First-principles data

compound & space group & system & functional & volume [Å^3/atom] & experiment \\
\hline
YScB4 & Pmmm & - & DFT (LDA) & 10.6 & - \\
CaMoO$_4$ & I4$_1$/amd & - & DFT-PBEsol & 14.8 & CaMoO4 (I41/a): volume = 12.99 Å³/atom (298 K, diffraction) \\
B2 ScAg & Pm-3m & - & DFT-PBEsol & 19.3 & volume = 19.86 Å³/atom (diffraction) \\
Heusler YPd$_2$Sn & - & - & DFT-PBEsol & 18.7 & volume = 18.81 Å³/atom (diffraction) \\
B1 SrSe & - & -1.6% strain applied along the [110] axis & DFT-PBEsol & 29.5 & unstrained SrSe (Fm-3m): volume = 30.23 Å³/atom (diffraction) \\
antiperovskite MgCNi$_3$ & - & - & DFT-PBE & 11.2 & - \\
YNi$_2$Si$_2$ & I4/mmm & - & DFT-PBE & 15.0 & volume = 14.97 Å³/atom (diffraction) \\
NaCl-type YBi & - & - & DFT-PBE & 31.7 & - \\
δ-Al3Ni2 & P-3m1 & - & DFT-PBE & 13.9 & - \\
Al$_2$Cu & P-3m1 & - & SevenNet-0 (machine-learned potential) & 14.6 & Al2Cu (I4/mcm): volume = 14.96 Å³/atom (diffraction) \\
CaC2-type BaO$_2$ & - & -1.2% isotropic strain within the (001) plane & DFT-PBEsol & 15.7 & unstrained BaO2 (I4/mmm): volume = 16.33 Å³/atom (diffraction) \\
AlN & - & - & DFT-PBE & 10.6 & volume = 10.43 Å³/atom (diffraction) \\